DFT results

When In2AlN3 [P-3m1] (+2.4% uniaxial strain along [11-20], other dimensions held) is calculated with PBE, the calculated energy gap is 0.75 eV.
We ran revPBE+D3(BJ) on Cu3In5Sn3Sb [Amm2] and found that its calculated energy gap is 0.00 eV.
When α-Fe (+3% biaxial strain in the (111) plane) is calculated with PBEsol, the calculated energy gap is 0.00 eV. Experimentally, unstrained Fe (Im-3m) has a band gap of 0 eV (a metal, no gap).
We ran PBE on BaAl2ZrO6 [P2_1/m] (on the lattice of BaAl2TiO6) and found that its calculated energy gap is 2.29 eV.
When VIrS4 [P2_1/c] (at 5 GPa) is calculated with HSEsol, the calculated energy gap is 0.00 eV.
We ran LDA on ZrWSiN [R3m] (at 5 GPa) and found that its calculated energy gap is 0.00 eV.
When rocksalt SnTe (+2.4% uniaxial strain along [110], other dimensions held) is calculated with B3PW91 (remark: doubtful: the run may have ended in a false, metastable or unconverged electronic or spin state), the calculated energy gap is 0.00 eV. When unstrained SnTe (rock-salt, Fm-3m) is measured, the band gap is 0.3 eV (0 K, direct).
When a 2D form of Mo4Se7S is calculated with HSE06@PBE, the calculated energy gap is 2.05 eV.